Calculated properties

DFT-HSE06 gives Zn2GeO4 [R-3] a calculated band gap of 4.07 eV. Experimentally, it has a band gap of 4.68 eV.
PBEsol+SOC predicts that MgC2 [P42/mnm, #136] has a calculated widest gap near the Fermi level of 2.462 eV and a calculated gap between filled and empty levels of 2.462 eV.
DFT-r2SCAN predicts that the (001) face of LaBiO4 [C2/c, #15] (6.2-Å-thick slab) has a surface energy of 1.04 J/m2.
DFT-HSE06 gives neutral Pt_i in Zr4PtSi [P4/mcc, #124] (supercell of 24 atoms) a density of states within about 0.4 eV of the Fermi level of 0.685 states/eV per atom.
HSE06+D3 gives a sheet of ZrSe2 [P63mc] (3 layers) a calculated smallest direct gap of 1.804 eV and a hole mass (harmonic mean over directions) of 0.197 m_e. Experimentally, bulk ZrSe2 (P-3m1) has a smallest direct gap of 1.61 eV.
GW (G0W0 from r2SCAN) gives Zr3SnO8 [P-43m, #215] a calculated band gap of 5.76 eV.
TPSS predicts that Ti_Mn in zinc-blende MnN (1-in-16 replacement) (remark: doubtful: the cells may differ in a second way, such as a distortion that only some of them made, so their differences needn't come from the stated change) has a density of states within about 0.4 eV of the Fermi level of 0.571 states/eV per atom, a spin polarisation near the Fermi level of -68.95 %, a net spin moment of the cell of 16.98 μB and a largest spin moment on one atom of 1.265 μB.
DFT-r2SCAN gives a neutral Ni vacancy (next to 4 Mn, 2 Ni and 6 Pd) in Mn2CoPd2Ni3 [Pmm2] (32-atom cell, from the pure elements) a formation energy of 1.28 eV.
TASK gives the (110) face of MnAl4 [I4/m, #87] (8.8-Å-thick slab) a net magnetic moment of 0.71 μB/atom.
DFT-r2SCAN gives Os_Co in Ca2CoNiN2 [Pmmm, #47] (1-in-4 replacement) (remark: doubtful: the cells may be in different spin or electronic states, so their differences needn't come from the stated change) a density of states within about 0.4 eV of the Fermi level of 0.385 states/eV per atom.
r2SCAN+D3(BJ) gives a neutral S vacancy (site 1 of 3) in Pt2S3 [R-3m] (30-atom cell, S-rich) a formation energy of 2.34 eV.
HSE12s gives neutral Ge_Si (site 8 of 8) in Si2CGe [Cm, #8] (supercell of 48 atoms) a density of states within about 0.4 eV of the Fermi level of 0.122 states/eV per atom.
AM05 predicts that neutral Mg_Ge in YbMgGe [Pnma, #62] (24-atom supercell, elemental reference states) (remark: doubtful: it includes the strain energy of another functional's geometry) has a formation energy of 2.77 eV.
TASK gives a neutral Br vacancy in a sheet of ScOBr (24-atom cell) (remark: doubtful) an ionization energy of 4.30 eV.
DFT-PBEsol gives the (010) surface of TiAl [Pmma] (5.8 Å film) a surface energy of 1.75 J/m2.
r2SCAN+SOC gives neutral C_i in Pd5CuSe8 [I-4m2, #119] (supercell of 28 atoms) a density of states within about 0.4 eV of the Fermi level of 0.448 states/eV per atom.
DFT (LDA) gives Sc4AgZn2Al [R-3m] a density of states within about 0.2 eV of the Fermi level of 0.818 states/eV per atom.
DFT-PBEsol predicts that the (001) surface of Zr2VMnGe2 [P-4m2] (7.1 Å film) has a work function of 3.24 eV.
DFT-r2SCAN predicts that LaZnAl [C2/m] has a density of states within about 0.2 eV of the Fermi level of 0.414 states/eV per atom.
DFT-r2SCAN gives Ag_Pd in delta-Pd2Al3 (1-in-18 replacement) a lattice constant a of 4.229 Å, a lattice constant c of 5.162 Å, a mean distance from the doped site to its 11 nearest neighbours of 2.739 Å and a change in volume per atom of 0.541 %.
DFT-r2SCAN gives Au substituting for Ir in Cr5Ir [P4/mmm] (1 in 4) (remark: doubtful) a lattice constant a of 2.993 Å, a lattice constant c of 9.057 Å, a mean distance from the doped site to its 14 nearest neighbours of 2.845 Å and a change in volume per atom of 2.724 %.
DFT-r2SCAN predicts that a neutral Ni-on-Rh antisite in RhFeNi2O6 [R3] (40-atom cell) has a mean outward shift of the defect site's first shell of neighbours of -0.004 Å and a largest shift of a host atom of 0.069 Å.
WC gives the (110) face of MgZrPdZn [F-43m, #216] (9.2-Å-thick slab) a work function of 3.42 eV.
r2SCAN+rVV10 predicts that Zr_Ru in Ru2B3 [P63/mmc, #194] (1-in-16 replacement) (remark: doubtful: it includes the strain energy of another functional's geometry) has a substitution energy of 1.09 eV.
DFT-r2SCAN gives Cr2Ti4TaNbN8 [C2/m, #12] a calculated band gap of 0.00 eV.
r2SCAN+rVV10 gives a freestanding sheet of RuTlOCl4 [C2/m, #12] (1L nanosheet) a formation energy of -0.90 eV/atom.
DFT-PBEsol gives the (110) surface of Y3CoTe [P21/m] (13.8 Å film) a density of states within about 0.2 eV of the Fermi level of 0.972 states/eV per atom.
DFT-r2SCAN predicts that neutral Vac_Cr (site 2 of 2) in Ba2SrCr2O8 [R3m, #160] (supercell of 26 atoms) has a mean outward shift of the defect site's first shell of neighbours of 0.186 Å and a largest shift of a host atom of 0.306 Å.
DFT-HSE06 gives As substituting for S in KHS [Cmcm] (1 in 8) a calculated widest gap near the Fermi level of 1.690 eV, a calculated gap between filled and empty levels of 1.370 eV, a net spin moment of the cell of 1 μB and a largest spin moment on one atom of 0.381 μB.
BLYP gives a neutral O interstitial in Zn2CrAl3O8 [R-3m] (28-atom cell) a calculated widest gap near the Fermi level of 2.257 eV and a calculated gap between filled and empty levels of 2.257 eV.
DFT-r2SCAN gives the (101) face of WPd5Cu4 [P4/mmm, #123] (11.0-Å-thick slab) a surface energy of 1.94 J/m2.
GAM predicts that the (010) face of RhCu5 [C2/m, #12] (3.6-Å-thick slab) has a work function of 4.59 eV.